DFT results

Calculations on a substitutional cadmium impurity at the gallium site in GaF₃ (space group R3̄c, No. 167) (sublattice concentration 1/8) with LAK yield a total spin magnetic moment of the cell of 1 μB and a maximum site-projected spin moment of 0.157 μB. Calculations on a sheet of P2Se3 (space group P21/c) (1 layer) with PBE+D3(BJ) yield an E_vac − E_CBM of 3.64 eV. Calculations on N substituting for O in ThHf2O6 (space group P-31m) (16.7% N) with DFT-r2SCAN yield a total spin magnetic moment of the cell of 1 μB and a maximum site-projected spin moment of 0.661 μB. With DFT-PBE, we obtain for a substitutional nitrogen impurity at the carbon site (site 2 of 2) in 4H-SiC (space group P6₃mc, No. 186) (-1% (0001) epitaxial strain, dopant fraction 1/16) (remark: doubtful) a total spin magnetic moment of the cell of 0.185 μB and a maximum site-projected spin moment of 0.012 μB. Calculations on Si₃Ge₂Sn(112̄0) surface (space group P3m1, No. 156) (4.0 Å film with H-terminated surfaces) with DFT-PBEsol yield an E_vac − E_CBM of 3.06 eV. With DFT (LDA), we obtain for the (110) surface of chalcopyrite CuInSe2 (space group I-42d) (8.2 Å film) (remark: doubtful: it includes the strain energy of another functional's geometry) a surface energy per unit area of 0.55 J m-2. Calculations on Ir₆Pt (space group Immm, No. 71) with SevenNet-l3i5 (machine-learned potential) yield a K_0 of 331 GPa. Calculations on R8 Si(112̄0) surface (16.4 Å film with H-terminated surfaces) with DFT-HSE06 yield an E_vac − E_VBM of 4.66 eV. With DFT-PBEsol, we obtain for a neutral indium-site vacancy (site 3 of 3) in ordered In₁.₅Al₀.₅O₃ (space group R3, No. 146) (40-site supercell) an average outward breathing displacement of the defect's nearest neighbours of 0.135 Å and a greatest distance moved by any host atom of 0.330 Å. With DFT-r2SCAN, we obtain for MoFe₂B₄(001) surface (space group Immm, No. 71) (film thickness 12.5 Å) a magnetization M of 0.41 Bohr magnetons per atom. In experiments on ZrO2 (P21/c), the band gap is 5.5 eV. Calculations on monoclinic ZrO₂ (space group P2₁/c, No. 14) with DFT-PBE yield a calculated largest energy gap near the Fermi level of 3.538 eV and a calculated gap between the highest occupied and lowest unoccupied levels of 3.538 eV. With DFT-PBEsol, we obtain for a neutral aluminum-site vacancy in ordered In₀.₅Al₀.₅As₀.₅Sb₀.₅ (space group R3m, No. 160) (28-site supercell) a DOS within ~0.4 eV of E_F of 0.410 states/eV per atom. Calculations on ordered Cd₀.₅Zn₀.₅Se₀.₅Te₀.₅(112̄0) surface (space group P3m1, No. 156) (film thickness 6.5 Å) with PBE+D3(BJ) yield an E_vac − E_CBM of 3.63 eV. Calculations on SiO₂ (space group Cc, No. 9) with DFT-PBEsol yield a shortest interatomic distance of 1.612 Å. With DFT-r2SCAN, we obtain for a neutral Ni vacancy (site 2 of 2) in CoNi3Si8 (space group Cmmm) (24-atom cell, from the pure elements) (remark: doubtful: it includes the strain energy of another functional's geometry) a formation enthalpy of 2.88 eV. Calculations on Co₃Au(111) surface (space group Pm3̄m, No. 221) (film thickness 4.2 Å) with DFT-PBE yield a maximum site-projected spin moment of 1.829 μB. With DFT-PBEsol, we obtain for TlVO3 (space group Pbcm) a calculated largest energy gap near the Fermi level of 2.782 eV and a calculated gap between the highest occupied and lowest unoccupied levels of 2.782 eV. With DFT-PBEsol, we obtain for Ti substituting for Hf (next to 1 C and 5 N) in Hf2ZrCN2 (space group I4mm) (10% Ti) a DOS within ~0.4 eV of E_F of 0.253 states/eV per atom. With revPBE, we obtain for Li₃Ga₂(0001) surface (space group R3̄m, No. 166) (film thickness 13.8 Å) a WF of 3.89 eV. Calculations on ordered In₀.₅Ga₀.₅N(010) surface (space group Cm, No. 8) (film thickness 5.0 Å) with DFT-PBEsol yield a mean distance to the closest neighbouring atom of 1.935 Å, a z_max − z_min of the slab's atomic positions of 3.627 Å and a shortest interatomic distance of 1.844 Å. When bulk PdSi (B31, Pnma) is measured, the band gap is 0 eV (a metal, no gap). Calculations on the (100) surface of MnP-type PdSi (space group Pnma) (16.6 Å film) with DFT-PBE yield a calculated bandgap of 0.00 eV. With DFT-PBE, we obtain for CaCO(100) surface (space group I4mm, No. 107) (film thickness 9.0 Å) (remark: doubtful: it includes the strain energy of another functional's geometry) a surface energy per unit area of 0.48 J m-2. Calculations on Li₂IrGa(110) surface (space group F4̄3m, No. 216) (film thickness 8.4 Å) with DFT-PBEsol yield a mean distance to the closest neighbouring atom of 2.501 Å, a z_max − z_min of the slab's atomic positions of 7.481 Å and a shortest interatomic distance of 2.449 Å. Calculations on NaLi₂H₃(101̄0) surface (space group P3̄m1, No. 164) (film thickness 5.3 Å) with DFT (LDA) (remark: doubtful: it includes the strain energy of another functional's geometry) yield a surface energy per unit area of 0.79 J m-2. Experiment gives NbC (Fm-3m) a work function of 4.02 eV (298 K). With DFT (LDA), we obtain for B1 NbC(001) surface (film thickness 6.7 Å) a WF of 3.89 eV. Calculations on a sheet of As2S3 with revPBE+D3(BJ) yield an E_vac − E_CBM of 3.66 eV. Calculations on a substitutional indium impurity at the tin site (site 2 of 2) in PbSn₂C₃ (space group P3m1, No. 156) (sublattice concentration 1/8) with DFT-r2SCAN (remark: doubtful) yield a total spin magnetic moment of the cell of 0.222 μB and a maximum site-projected spin moment of 0.020 μB. Calculations on a neutral selenium antisite on the sulfur site (site 2 of 3) in BeZn₃S₃Se (space group P3m1, No. 156) (32-site supercell) with DFT-HSE06 yield a calculated largest energy gap near the Fermi level of 3.239 eV and a calculated gap between the highest occupied and lowest unoccupied levels of 3.239 eV. Calculations on a neutral Mo-on-W antisite (site 1 of 3) in W3MoS8 (space group Pmm2) (24-atom cell, from the pure elements) with DFT-r2SCAN (remark: doubtful: it includes the strain energy of another functional's geometry) yield a formation enthalpy of -0.23 eV. With DFT-r2SCAN, we obtain for a neutral Mo vacancy (site 2 of 2) in MoN (space group P63/mmc) (32-atom cell, Mo-rich) a formation enthalpy of 0.04 eV. With r2SCAN+D3(BJ), we obtain for ScGaYAlN₄ (space group Pm, No. 6) a calculated bandgap of 2.23 eV. With DFT-r2SCAN, we obtain for BeCd₄Se₂Te₃ (space group Cm, No. 8) a ΔH_f of -0.61 eV/atom.